Calculated properties

SiO2: α-quartz with 1 O and 1 P added, and 1 Si removed, in charge state +1, structure 44bf87; our DFT code (PBEsol); energy difference ΔE with respect to the starting configuration -2.30 eV
HfZrO4 (HZO) in P-4m2; DD-r2SCANH with spin-orbit coupling; calculated Eg 6.70 eV
Ag3SBr (silver sulfide bromide) in R-3c; HSE06; calculated smallest direct gap 1.70 eV
AgKBr2 in P2/m; r2SCAN+rVV10; magnetic moment 0.00 μ_B/atom
GaP, doped with 10^17 cm⁻³ Be, grown at 900 °C with anion share 0; VASP (PBEsol); log₁₀(p/cm⁻³) 16.98; acceptor level above the valence band maximum 0.0392 eV; log10 of the solid solubility limit in atoms/cm³ 19.99; μ − μ_sat -1.11 eV
ilmenite-type lithium tantalate; r2SCAN; mean atomic volume 11.2 A^3/atom; vs expt.: LiTaO3 (R3c): volume 10.57 Å³/atom (293 K, diffraction)
rock-salt LaP in Fm-3m; r2SCAN+rVV10; ρ 5.09 g/cm³; cohesive energy Ec 5.71 eV/atom; Fermi-level density of states 0.02 per eV per atom; vs expt.: density 5.18 g/cm³ (cubic), cohesive energy 1050 kJ/mol, or 5.441 eV per atom (heats of formation)
ThCa2Ba3Si3 in P4/nmm; PBE; calculated Eg 0.00 eV
Mo3VAs in P4/nmm; r2SCAN; mean atomic volume 15.4 A^3/atom
Ru6CaP4 in P-6m2, (10-11) slab; RPBE; dissociation barrier of adsorbed N2 (RPBE) 1.15 eV; dissociative adsorption barrier of gas-phase N2 (RPBE) 0.49 eV; RPBE dissociative adsorption energy of N2 (adjacent fragments) -0.58 eV; RPBE transition-state energy for N2 dissociation 0.49 eV; RPBE E_ads(N2, molecular) -0.66 eV
LuInS3 in Cmc21, P on S's site; r2SCAN+rVV10, against HSE06's band edges; donor ionization energy ΔED from the conduction band edge 2.21 eV; energy of the defect's acceptor level (E_VBM = 0) 1.19 eV; distance of the deepest charge transition level from the closer band edge 1.19 eV
ZrNCl in P-3m1; r2SCAN+D4; mean atomic volume 18.5 A^3/atom; vs expt.: ZrNCl (R-3m): volume 17.29 Å³/atom (diffraction)
TiPt2MgO4 in C2/m; r2SCAN; formation energy from the elements -2.06 eV/atom
3C-SiC(111) C face with a mixed CN/Cl (2:1) termination; our DFT code (r2SCAN); IE 10.4 eV; vacuum level relative to the conduction band minimum 8.64 eV
Sn2BaIF5 in Pmma; r2SCAN+rVV10; single-particle level of the hole polaron measured from the VBM 1.15 eV; stabilisation energy of the self-trapped hole relative to the delocalised hole 0.26 eV
Cd2SbO2(PO4) in Cmc21, ion: Mn2+; r2SCAN+U, scaled to measurement; r²SCAN+U emission energy Eem of Mn²⁺ 1.77 eV